Computed values

## In1 N3 Sc1 Y1 [P3m1]
PBE results
total (electronic + ionic) dielectric constant: 51.0

## SnSiGe2 [Pmm2], at 4 GPa
PET-MAD-S 1.6 (machine-learned potential) results
min. optical phonon freq. at Γ (imag. as negative): 67.66 cm-1

## GeBi2Se2Te2 [I-4m2]
PET-OMAD-S (machine-learned potential) results
remark: without LO-TO splitting
highest phonon wavenumber at q = 0 (without LO–TO splitting): 147 cm-1

## Ba5 Bi3 [P6_3/mcm], uniaxial strain ε = +1% along [1-100]
PBEsol results
mean transverse normal strain: -0.294 %

## Cl8 Sc1 Ta1 [P2]
HSE06 results
calculated bandgap energy: 3.16 eV

## Al2 Mg1 O6 Sn1 [P-3m1], under biaxial strain of -1% in the (0001) plane
PBE+D3(BJ) results
strain-induced change in total energy: 2.463 meV per atom
average in-plane stress (σ_xx + σ_yy)/2 (tensile > 0): -3.419 GPa

## Cd1 Mg1 O4 Zn2 [Amm2], under biaxial strain of +2.4% in the (001) plane
PBE results
length of lattice vector a: 3.435 Å
b lattice parameter: 8.186 Å
unit cell dimension c: 8.177 Å
density ρ: 4.788 g/cm3
average nearest-neighbor distance ⟨d_NN⟩: 2.030 Å
shortest O–neighbor distance in the first coordination shell: 2.003 Å

## InAlPAs [P3m1]
PBE results
calculated bandgap energy: 0.63 eV

## HfSnS4 [Imma]
AM05 results
calculated bandgap energy: 0.38 eV

## O9 Te1 W2 [Cmmm], -3.6% [001] uniaxial strain, lateral dimensions fixed
HSE06@PBE results
calculated minimum direct band gap: 3.076 eV

## In1 N6 Sc4 Y1 [Cm], uniaxial strain ε = -3% along [010]
LDA results
m_e*: 0.26 m_0

## NiCoIn [P63/mmc]
PET-OMat-S (machine-learned potential) results
E_f: 0.19 eV per atom

## NiCu3 [Fm-3m]
PBE results
density of states within about 0.2 eV of the Fermi energy: 0.439 states/eV per atom
Fermi-surface average of v_F: 5.590 10⁵ m/s

## Ag3 Au3 Sn2 [R3m]
PET-OMat-S (machine-learned potential) results
min. optical phonon freq. at Γ (imag. as negative): 21.53 cm-1

## pyrophanite (manganese(II) titanate), under biaxial strain of -3% in the (0001) plane
PBEsol results
m_h* (harmonic average over directions): 1.684 m_0
largest on-site spin moment: 4.068 Bohr magnetons
strain-induced change in total energy: 21.41 meV per atom
average in-plane stress (σ_xx + σ_yy)/2 (tensile > 0): -10.59 GPa
experiment: unstrained MnTiO3 (R-3): ordered moment 4.529 μB (for Mn, 5 K, neutron powder diffraction)

## wurtzite beryllia [P6_3mc]
PBE results
E − E(P42/mnm): -11.60 meV per atom

## Fe2 Ni1 [P-3m1]
MACE-MPA-0 (machine-learned potential) results
E_f: 0.06 eV per atom

## La8 N4 S3 Se3 [Pm], under biaxial strain of -0.75% in the (001) plane
PBEsol results
m_e*: 0.87 m_0

## H2 Nb1 Sc1 [Pmmm]
PBE results
V/N: 11.6 Å³/atom

## B2 CdY
PBEsol results
density of states within about 0.2 eV of the Fermi energy: 1.151 states/eV per atom
Fermi-surface average of v_F: 3.028 10⁵ m/s

## Al1 As2 In3 P2 [Cm], under biaxial strain of +1.5% in the (100) plane
LDA results
V/N: 25.3 Å³/atom

## 4H-silicon carbide
optB86b-vdW results
calculated minimum direct band gap: 3.369 eV
experiment: SiC (3C, F-43m): smallest direct gap 6.0 eV (298 K)

## C4 Co1 Sc3 [Immm], uniaxial strain ε = -3% along [100]
r²SCAN results
V/N: 10.9 Å³/atom
experiment: unstrained C4 Co1 Sc3 (Immm): volume 11.11 Å³/atom (293 K, diffraction)

## Ga2 Se3 Te1 Tl2 [P3m1]
r²SCAN+D3(BJ) results
remark: doubtful: it includes the strain energy of another functional's geometry
E_f: -0.38 eV per atom

## Ag3 Br2 Cl2 Li1 [P4mm], uniaxial strain ε = +1% along [100]
PBE results
strain-induced change in total energy: 0.164 meV per atom
σ_uniaxial (tensile > 0): 0.247 GPa

## Ca2 Hf1 O6 Sn1 [P4/mmm]
PBEsol results
remark: doubtful
m_h* (harmonic average over directions): 1.323 m_0

## TeMoO6 [P4/mmm]
PET-OMat-S (machine-learned potential) results
min. optical phonon freq. at Γ (imag. as negative): -321.6 cm-1

## kappa-aluminium oxide, under biaxial strain of -1.2% in the (010) plane
r²SCAN results
distance from Al to its farthest first-shell neighbor: 2.225 Å
lattice strain Δd/d_0 of the (010) planes: 0.986 %

## N1 Nb1 Ta1 [P4/nmm]
PET-MAD-S 1.6 (machine-learned potential) results
min. optical phonon freq. at Γ (imag. as negative): 106.1 cm-1

## Al4SbAs3 [P-43m], +1.5% biaxial strain in the (001) plane, other dimensions held
GFN1-xTB (tight binding) results
remark: without LO-TO splitting
highest phonon wavenumber at q = 0 (without LO–TO splitting): 350 cm-1

## Ta3AlC2 MAX phase
PBE results
density of states within about 0.4 eV of the Fermi energy: 0.194 states/eV per atom

## CuPt-ordered Ga2PAs
GFN1-xTB (tight binding) results
c44: 30.70 GPa
VRH Poisson's ratio: 0.269
Vickers hardness (empirical model): 5.186 GPa
polycrystalline longitudinal sound velocity: 4.973 km s⁻¹
shear sound speed (polycrystalline): 2.794 km s⁻¹
θ_D from the mean sound velocity: 324.8 K